Calculated properties

Ba2TmTaO6 in Fm-3m | GGA-PBE | density ρ 7.92 g cm⁻³ | energy above the convex hull of competing phases -62 meV/atom
jadeite-type NaAlGe2O6 | r²SCAN | density ρ 4.37 g cm⁻³ | atomisation energy per atom 5.20 eV per atom
9R-CsCoF3 | r²SCAN | heat of formation -2.6 eV per atom
ZrFe5P2 in R-3m | r²SCAN | max. atomic moment 2.82 μ_B | saturation magnetisation μ_0M_s 1.34 T | magnitude of the spin polarisation of the Fermi-level density of states 5 % | E(lowest non-FM order) − E(FM) 18 meV per magnetic atom
Rb5TlO4 in P-1 | r²SCAN | total magnetic moment per atom 0.0 μB/atom
Hf3Pb2C2 in R-3m, nonmagnetic calculation | r²SCAN | heat of formation -0.7 eV per atom
SnSb2O6 in P-31m | HSE | calculated Eg^dir 2.87 eV | density ρ 5.88 g cm⁻³ | energy above the convex hull of competing phases 132 meV/atom
Li3LaAs2 in P-3m1 | HSE | calculated Eg 0.8 eV
CdSb2O6 in P-31m | r2SCAN+rVV10 | density ρ 6.57 g cm⁻³ | energy above the convex hull of competing phases 6 meV/atom | atomisation energy per atom 4.27 eV per atom
Pb2La2O7 in Cmc21 | r²SCAN | heat of formation -2.2 eV per atom
NaYTeSe in P2_1/m | HSE | total magnetic moment per atom 0.0 μB/atom
Na3YCl6 in R-3 | GGA-PBE | mean atomic volume 28 Å³/atom [measured: Na3YCl6 (P21/c): volume = 25.23 Å³/atom (293 K, diffraction)]
GdMg in P4/mmm | r2SCAN+rVV10 | density ρ 5.40 g cm⁻³ | energy above the convex hull of competing phases -11 meV/atom | atomisation energy per atom 3.14 eV per atom | total density of states (TDOS) at EF 0.72 per eV per atom [measured: GdMg (CsCl type, Pm-3m): density = 5.442 g/cm³ (powder, 302 K, X-ray diffraction)]
La2MgSb4 in P4/nmm | r²SCAN | heat of formation -0.9 eV per atom
CuIrTe2 in P-3m1 | r2SCAN+D4 | total magnetic moment per atom 0.0 μB/atom
Cs2AgAlC6 in Amm2 | r²SCAN | density ρ 3.45 g cm⁻³ | atomisation energy per atom 5.07 eV per atom
AcSn2Br7 in P2_1 | HSE | calculated Eg^dir 3.78 eV
Na2PtO2 in Immm | r²SCAN | mean atomic volume 14 Å³/atom [measured: volume = 13.71 Å³/atom (diffraction)]
RbSbF6 in C2/m | GGA-PBE | density ρ 2.48 g cm⁻³ | energy above the convex hull of competing phases -252 meV/atom | atomisation energy per atom 3.85 eV per atom
Mn2CuGa in P4/mmm | r²SCAN | density ρ 7.36 g cm⁻³ | total density of states (TDOS) at EF 0.43 per eV per atom
β-CdUO4 | GGA-PBE | density ρ 7.78 g cm⁻³ | energy above the convex hull of competing phases -36 meV/atom | atomisation energy per atom 5.69 eV per atom
Lu7Pd2Te2 in Imm2 | r²SCAN | total magnetic moment per atom 0.0 μB/atom
CoWO4·H2O in C2/m | r2SCAN+U | density ρ 5.37 g cm⁻³ | energy above the convex hull of competing phases 34 meV/atom
OsAsTe in Fdd2 | HSE | calculated Eg 1.9 eV